{"compound": "monoclinic ordered InSe0.625S0.375", "space_group": "Cm", "system": "nanosheet, 1 layer thick", "method": "PBE+D3(BJ)", "electron affinity [eV]": 4.4}
{"compound": "Sb2TeS2", "system": "sheet", "method": "PBEsol+D3(BJ)", "electron affinity [eV]": 4.4}
{"compound": "hexagonal aluminum monoxycarbide (Al2CO)", "space_group": "P-6m2", "system": "(11-20) face, 5.2-Å-thick slab", "method": "optB88-vdW", "remark": "doubtful: it includes the strain energy of another functional's geometry", "surface energy [J/m2]": 1.5}
{"compound": "rutile-type zirconium dioxide(001) surface", "system": "9.7-Å-thick slab", "method": "DFT (PBEsol)", "mean distance to the nearest neighbour [Å]": 1.976, "distance between the film's outermost nuclei [Å]": 8.179, "shortest distance between two atoms [Å]": 1.935}
{"compound": "orthorhombic TaWMoSi6(100) surface", "space_group": "Fmm2", "system": "4.6-Å-thick slab", "method": "r2SCAN meta-GGA", "theoretical band gap [eV]": 0.0}
{"compound": "rocksalt niobium monocarbide", "system": "neutral C vacancy defect, 54-site supercell", "method": "r2SCAN meta-GGA", "density of states within about 0.4 eV of the Fermi level [states/eV per atom]": 0.381}
{"compound": "Zr2CSi", "space_group": "Pmc21", "system": "neutral H interstitial, 32-atom cell, from the pure elements", "method": "r2SCAN meta-GGA", "formation energy [eV]": 0.2}
{"compound": "Sn3STe2", "space_group": "P-3m1", "system": "neutral Sn vacancy (next to 3 S and 3 Te), 24-atom cell, from the pure elements", "method": "LAK", "remark": "doubtful: it includes the strain energy of another functional's geometry", "formation energy [eV]": -0.7}
{"compound": "InGaNAs", "system": "(11-20) film, about 7 Å thick (on the ordered crystal's own axes)", "method": "DFT (PBE)", "lattice constant a [Å]": 6.431, "lattice constant b [Å]": 6.952, "mean distance to the nearest neighbour [Å]": 2.175, "height between the outermost atoms [Å]": 6.958}
{"compound": "Ge3Si", "space_group": "P3m1", "system": "Mn substituting for Si (site 2 of 2), 1 in 8", "method": "DFT-LDA", "remark": "doubtful: the moment doesn't fit the electron count, so bands are partly filled on this k-mesh", "net spin moment of the cell [μB]": 3.319, "largest spin moment on one atom [μB]": 3.460}
{"compound": "orthorhombic MgZnGeO4", "space_group": "I2_12_12_1", "system": "neutral antisite Ge on the Zn sublattice, 28-atom supercell, elemental reference states", "method": "PET-OMat-S (machine-learned potential)", "formation energy [eV]": 1.9}
{"compound": "orthorhombic WVO4(010) surface", "space_group": "Cmmm", "system": "6.9-Å-thick slab", "method": "DFT (PBE)", "mean distance to the nearest neighbour [Å]": 1.933, "distance between the film's outermost nuclei [Å]": 6.479, "shortest distance between two atoms [Å]": 1.871}
{"compound": "ZrTiPt2Te8", "space_group": "P2/m", "method": "DFT-LDA", "remark": "doubtful: it includes the strain energy of another functional's geometry", "formation energy [eV/atom]": -0.6}
{"compound": "monoclinic ordered Ta0.5Nb0.5As0.25P0.75", "space_group": "C2", "system": "Ti substituting for Ta (site 2 of 2), 1 in every 8 substituted", "method": "DFT-LDA", "substitution energy [eV]": -0.3}
{"compound": "trigonal HfZrNbN3(11-20) surface", "space_group": "P3m1", "system": "4.8-Å-thick slab", "method": "DFT (PBEsol)", "density of states within about 0.2 eV of the Fermi level [states/eV per atom]": 0.515}
{"compound": "hexagonal ordered Mo0.5W0.5N", "space_group": "P-6m2", "system": "neutral N vacancy defect (next to 6 Mo), 32-site supercell", "method": "DFT (PBEsol)", "mean outward shift of the defect site's first shell of neighbours [Å]": -0.011, "largest shift of a host atom [Å]": 0.105}
{"compound": "monoclinic ordered WReS3.5Se0.5", "space_group": "Pm", "method": "optB88-vdW", "density of states within about 0.4 eV of the Fermi level [states/eV per atom]": 0.389}
{"compound": "FeSi-type cobalt monosilicide(001) surface", "system": "6.6-Å-thick slab", "method": "PBE+D2", "work function [eV]": 4.5, "expt.": "CoSi (P213): work function 4.87 eV (polycrystal)"}
{"compound": "pyrite-type zinc diselenide(110) surface", "system": "4.4-Å-thick slab", "method": "DFT (PBEsol)", "electron affinity [eV]": 4.3}
{"compound": "vacancy-ordered double perovskite rubidium hexabromostannate(111) surface", "space_group": "Fm-3m", "system": "19.1-Å-thick slab", "method": "DFT-LDA", "theoretical smallest direct gap [eV]": 1.272}
{"compound": "rhombohedral MoW2C3", "space_group": "R32", "method": "PET-MAD-S 1.6 (machine-learned potential)", "volume [Å³/atom]": 10}
{"compound": "orthorhombic cadmium metastannate", "method": "DFT (PBE)", "theoretical band gap [eV]": 0.9, "expt.": "band gap 3.0 eV (powder)"}
{"compound": "4H-germanium(0001) surface", "system": "d_slab = 6.7 Å, hydrogen termination", "method": "DFT (PBE)", "distance between the film's outermost nuclei other than H [Å]": 4.040, "shortest distance between two atoms other than H [Å]": 2.469}
{"compound": "rhombohedral TiTaCN", "space_group": "R3m", "method": "DFT (PBEsol)", "density of states within about 0.2 eV of the Fermi level [states/eV per atom]": 0.327, "mean Fermi velocity [10⁵ m/s]": 6.820}
{"compound": "tetragonal VNbO4", "space_group": "P-42_1m", "system": "neutral H interstitial, 24-site supercell", "method": "RPBE", "density of states within about 0.4 eV of the Fermi level [states/eV per atom]": 0.344, "spin polarisation near the Fermi level [%]": 74.97, "net spin moment of the cell [μB]": 8.996, "largest spin moment on one atom [μB]": 1.809}
{"compound": "cubic iron (Fe)", "space_group": "Im-3m", "system": "(111) face, 12.7-Å-thick slab", "method": "WC", "density of states within about 0.2 eV of the Fermi level [states/eV per atom]": 1.129, "spin polarisation near the Fermi level [%]": 28.29, "largest spin moment on one atom [μB]": 2.493}
{"compound": "Cs3P2Cl9", "space_group": "P-3m1", "system": "neutral P vacancy, 28-atom cell", "method": "DFT-LDA", "remark": "doubtful", "net spin moment of the cell [μB]": 0.966}
{"compound": "tetragonal SrPbHfTiO6", "space_group": "I-4", "method": "r2SCAN meta-GGA", "remark": "doubtful", "hole mass (harmonic mean over directions) [m_e]": 1.227}
{"compound": "monoclinic Fe4Ni3(110) surface", "space_group": "C2/m", "system": "11.8-Å-thick slab", "method": "RPBE", "remark": "doubtful: it includes the strain energy of another functional's geometry", "surface energy [J/m2]": 2.3}
{"compound": "Sb3GaSe4Te2", "system": "Br substituting for Se (site 1 of 4) in a sheet, 1 in every 8 substituted", "method": "TPSS", "theoretical gap between filled and empty levels [eV]": 0.000}
{"compound": "beta-gallium(II) sulfide", "system": "nanosheet, 4-layer slab", "method": "DFT-LDA", "ionization energy [eV]": 5.9, "expt.": "GaS (P63/mmc): ionisation energy 6.5 eV"}
{"compound": "tetragonal RuRhAl2", "space_group": "P4/mmm", "method": "DFT (PBEsol)", "bulk modulus [GPa]": 217}